According to PBEsol, Zr₄Nb₄BiSb₃ [No. 38] has a mean atomic volume of 20.9 Å3/atom.

According to r2SCAN+SOC, Zr₃Au₂Zn₄(0 0 1) surface [No. 12] (21.0 Å film) (remark: doubtful: it includes the strain energy of another functional's geometry) has a γ_surf of 1.45 J/m².

At the AM05 level, Br_Te (site 1 of 2) in ordered PbS₀.₂Se₀.₄Te₀.₄ [No. 42] (1 in 6) shows a theoretical largest gap near EF of 0.525 eV and a theoretical energy of the lowest unoccupied state relative to the highest occupied state of 0.000 eV.

According to GW (G0W0 from r2SCAN), CaMgSc4O8 [R3m] has a theoretical largest gap near EF of 6.297 eV and a theoretical energy of the lowest unoccupied state relative to the highest occupied state of 6.297 eV.

At the r2SCAN level, SrCu2Sn2 [P-1] shows a DOS near EF (about ±0.4 eV) of 0.363 states/eV per atom.

According to r2SCAN, V₃S₄ [No. 12] (remark: not the ground state) has an a-axis lattice constant of 12.67 Å, a unit-cell edge length b of 3.265 Å, a c lattice constant of 5.838 Å, a crystallographic density Dx of 4.275 g/cm^3, a mean distance to the closest neighbouring atom of 2.355 Å and a lattice angle β of the conventional cell of 115.3 degrees. In the lab, it shows a = 12.638, b = 3.294, c = 5.878 Å (single crystal, single-crystal X-ray diffraction, on the paper's own axes).

At the r2SCAN+rVV10 level, neutral V_Ca in ordered RbSr₀.₅Ca₀.₅As [No. 115] (24-atom cell, from the pure elements) shows a defect formation enthalpy ΔHf of 3.96 eV.

At the HISS+SOC level, SrPdSb(11-20) surface [No. 187] (11.3 Å film) shows a DOS near EF (about ±0.2 eV) of 0.433 states/eV per atom.

According to PBEsol, neutral V_S (site 8 of 8) in ordered Mg₀.₁₂₅Cd₀.₅Zn₀.₃₇₅S [No. 8] (32-atom cell, from the pure elements) has a defect formation enthalpy ΔHf of 2.91 eV.

According to PBEsol, SrGa₂Si₂(11-20) surface [No. 164] (4.2 Å film) has a conduction band minimum below the vacuum level of 3.54 eV.

According to HSE06, Nb_Zr in ordered BaZr₀.₅Ti₀.₅O₃ [No. 225] (1 in 4) has a theoretical largest gap near EF of 3.488 eV and a theoretical energy of the lowest unoccupied state relative to the highest occupied state of 0.000 eV. In the lab, undoped BaZr0.5Ti0.5O3 (alloy, Pm-3m) shows a band gap of 3.3 eV (diffuse reflectance).

According to r2SCAN, neutral Vac_V in VHfNbC₃ [No. 156] (24-atom cell) has a mean radial shift ⟨Δr⟩ of the defect's first neighbours (negative if inward) of 0.072 Å and a largest host-atom relaxation distance of 0.122 Å.

At the rVV10 level, Mo2S3Te [Pmc21] shows a formation energy of -0.75 eV atom⁻¹.

According to PBEsol, Mg₂Ir₂Al(1 0 0) surface [No. 71] (5.8 Å film) has a γ_surf of 1.98 J/m².

At the r2SCAN level, the (100) surface of HfZrN2O [I4mm] (8.0 Å film) shows a conduction band minimum below the vacuum level of 2.17 eV.

According to PET-OMat-S (machine-learned potential), Be₆NiZn [No. 166] has a formation energy of -0.09 eV atom⁻¹.